First-principles data

optB88-vdW predicts that a V_Se (q = 0) center (site 2 of 6) in trigonal magnesium cadmium zinc selenide (Mg3CdZn2Se6) [P3m1] (relative to the pure elements, supercell of 36 atoms) (remark: doubtful: it includes the strain energy of another functional's geometry) has an E_f of 3.59 eV.
LDA predicts that a sheet of HfZrSeO5 has a formation energy from the elements of -2.69 eV per atom.
PBE gives tetragonal SnCs2Br2I4 [I4/mmm] (remark: doubtful: the gap is so narrow that the bands may be crossed or inverted) a theoretical bandgap energy of 0.12 eV. When SnCs2Br2I4 (alloy, Fm-3m) is measured, the band gap is 1.4 eV (film, from diffuse reflectance spectra).
HSE06@PBE predicts that the (010) face of monoclinic Zn4S2SeTe [Cm] (8.1 Å thin film) has a VBM depth below vacuum of 6.38 eV.